Simulation summary

compound, space group, system, functional, calculated bandgap energy [eV], experiment
indium gallium selenide In3GaSe4, Cmmm, -1.5% uniaxial strain along [001], r2SCAN, 0.00, -
cadmium tin oxide CdSnO2, I4mm, -, PBEsol, 0.65, -
Sc2Ge2Se2S3, P3m1, -0.5% biaxial strain in the (0001) plane, PBEsol, 0.89, -
intermetallic W2Mo3, C2/m, "+2% uniaxial strain along [001], other dimensions held", optB86b-vdW, 0.00, -
tantalum molybdenum carbide Ta3Mo2C5, Immm, +2% biaxial strain in the (100) plane, PBE, 0.00, -
alpha-GeTe, -, +0.75% biaxial strain in the (0001) plane, LDA, 0.42, "unstrained GeTe (R3m): optical gap = 0.8 eV (crystalline, approximate absorption edge, probably Burstein-shifted above the true gap)"
calcium copper phosphide Ca2Cu6P5, I4/mmm, -1% biaxial strain in the (001) plane, AM05, 0.00, "unstrained Ca2Cu6P5 (I4/mmm): band gap = 0 eV (a metal, no gap)"
BiSbS3, -, "two-dimensional crystal, -0.8% biaxial strain in its plane", r2SCAN, 1.18, -
2H-SnS2, P-3m1, +2% biaxial strain in the (0001) plane, GW (G0W0 from PBE), 1.82, "unstrained SnS2 (hexagonal, P-3m1): band gap = 2.3 eV"
diamond-cubic Ge, Fd-3m, -, HSE06, 0.79, -
calcium iron cobalt arsenide CaFeCoAs2, I-4m2, -, PBE, 0.00, -
Al2InGaO6, P-6m2, -, HSE06@PBE, 3.33, -
ZnGeO3, Ibam, -, PBE0@PBE, 4.96, -
intermetallic RbAu, Pm-3m, on the lattice of CsAu, HSE06+D3(BJ), 0.50, -
h-BN, P63/mmc, "+1.5% biaxial strain in the (0001) plane, other dimensions held", GW (G0W0 from PBE), 4.69, "unstrained BN (hexagonal, P63/mmc): band gap = 6.4 eV (approximate)"
SnGeSi8C10, Pm, +3.6% shear strain between [001] and [010], HSE06@PBE, 1.88, -